Ti2Rh6B (Fm-3m): theory against experiment

Lattice constant a. Calculations give 7.835 Å with r2SCAN meta-GGA. Experiment gives 7.819 Å (single crystal, single-crystal structure refinement).